| crystal | symmetry | case | functional | result | experiment |
|---|---|---|---|---|---|
| ε-iron | - | (10-11) face, thickness t = 9.3 Å | PET-OMAD-S (machine-learned potential) | surface formation energy 3.2 J m⁻² | Fe (phase not stated): mean surface energy = 1.95 J/m² (crystal-vapor) |
| TaSiC2 | R3m | (11-20) face, thickness t = 9.6 Å | DFT-PBEsol | density of states within about 0.2 eV of the Fermi energy 0.247 states/eV per atom | - |
| Mg3SiGe2N6 | P31m | - | RPBE | volume per atom 12 Å³ per atom | - |
| TaCuAl | Amm2 | neutral Cu_Al (next to 4 Al, 2 Cu and 6 Ta), 36-atom host supercell, chemical potentials taken from the elemental phases | MACE-MPA-0 (machine-learned potential) | E_form 0.6 eV | - |
| WMoS4 | C2/m | - | DFT-PBE | calculated E_g (direct) 1.550 eV | WMoS4 (alloy, P63/mmc): smallest direct gap = 1.85 eV (photoluminescence) |
| GeSi5N8 | Pm | neutral V_N (site 1 of 8), 28-atom supercell | DFT-PBE | average outward displacement of the defect's nearest neighbors -0.100 Å; maximum host-atom displacement Δr_max 0.446 Å | - |
| Mg6SiGe2 | Immm | neutral Si_i, 36-atom supercell | DFT-PBEsol | calculated HOMO-LUMO gap 0.000 eV | - |
| InAlPSb | R3m | Si_P, substituted fraction x = 1/7 | PET-MAD-S 1.6 (machine-learned potential) | energy of substitution 1.4 eV | - |